crystal; symmetry; case; theory; result; experiment
Na3VO8; I-42m; -; LDA+U; electron effective mass m* 2.41 mₑ; -
SnInSb; No. 216; -; PBEsol+D3; calculated band gap Eg 0.00 eV; -
W2TaS4; No. 12; -; PBEsol; ΔEf -0.70 eV per atom; -
barium hexafluorohafnate; No. 166; -; PET-MAD-S 1.6 (machine-learned potential); cell volume per atom 15.4 A^3/atom; -
AlNi4Sb; F-43m; on the lattice of MgNi4Sb; PBEsol+DMFT; "largest screened d-shell local moment in the paramagnetic phase 0.118 μB; largest unscreened (instantaneous) d-shell local moment 1.011 μB; quasiparticle mass enhancement 1.617"; -
Ca3SbBr2Cl; No. 123; -; PBEsol; "isotropic aggregate VP 4.286 km s⁻¹; transverse sound velocity vt of the polycrystalline aggregate 2.512 km s⁻¹; θD from the mean sound velocity 265.1 K"; -
zirconia; No. 29; -; rigid-ion Morse (force field); cell volume per atom 11.4 A^3/atom; volume = 11.28 Å³/atom (diffraction)
SnZnPdSc; No. 216; -; PET-MAD-S 1.6 (machine-learned potential); lowest q = 0 optical phonon frequency ν_opt (minus sign if imaginary) 95.14 cm^-1; -
In3Al3P2Sb4; P3m1; at 3 GPa; HISS; cell volume per atom 27.3 A^3/atom; -
YTeH; P63/mmc; -; optPBE-vdW; "reciprocal of the direction-averaged inverse hole effective mass 0.371 mₑ; Hill-averaged shear modulus GH 52.71 GPa; Hill-averaged Young's modulus 125.6 GPa; c11 131.5 GPa; c12 35.37 GPa"; -
Cr4NbHf; No. 216; +3% biaxial strain parallel to (110); LDA; mean density of states in a window of roughly ±0.2 eV centred on EF 0.727 states/eV per atom; -
MgRa2F6; No. 139; -; PBEsol; static dielectric constant ε0 13.7; -